Simulation summary

When trigonal KPtC6Sb2 in #156 is calculated with DFT (r2SCAN), the volume is 17.7 Å³/atom.
When orthorhombic BaAcPdAg in #38 is calculated with DFT (r2SCAN), the volume is 31.7 Å³/atom.
We ran DFT (r2SCAN) on monoclinic RbTeO2F in #11 and found that its volume is 21.7 Å³/atom.
We ran DFT (r2SCAN) on orthorhombic NiIr3Be2 in #63 and found that its volume is 11.4 Å³/atom.
When Cs4UO5 in I4 is calculated with DFT (r2SCAN), the volume is 24.4 Å³/atom.
We ran DFT (r2SCAN) on monoclinic Ra(ClO2)2 in #12 and found that its volume is 18.5 Å³/atom.
We ran DFT (r2SCAN) on orthorhombic NaGaS2 in #33 and found that its volume is 23.1 Å³/atom.
When triclinic AgNbCl6 in #1 is calculated with r²SCAN+rVV10, the volume is 25.6 Å³/atom.
When tetragonal Cs2HgP4O12 in #82 is calculated with r²SCAN+rVV10, the volume is 15.8 Å³/atom.
When sulvanite Cu3VS4 in P-43m is calculated with r²SCAN+rVV10, the volume is 19.0 Å³/atom. When it is measured, the volume is 19.59 Å³/atom (diffraction).
When ScGa3O6 in Pna21 is calculated with DFT (r2SCAN), the volume is 10.8 Å³/atom.
We ran DFT (PBEsol) on cubic NbTe in #225 and found that its volume is 22.4 Å³/atom.
We ran hybrid DFT (HSE06) on rhombohedral Ca6Ge2Se3S5 in #160 and found that its volume is 24.1 Å³/atom.
When monoclinic Cu3TaPdTe4 in #8 is calculated with DFT (r2SCAN), the volume is 24.2 Å³/atom.
We ran DFT (r2SCAN) on AgC2O2 in C2/m and found that its volume is 12.5 Å³/atom.
When trigonal La2Ti3O9 in #165 is calculated with DFT (r2SCAN), the volume is 12.5 Å³/atom.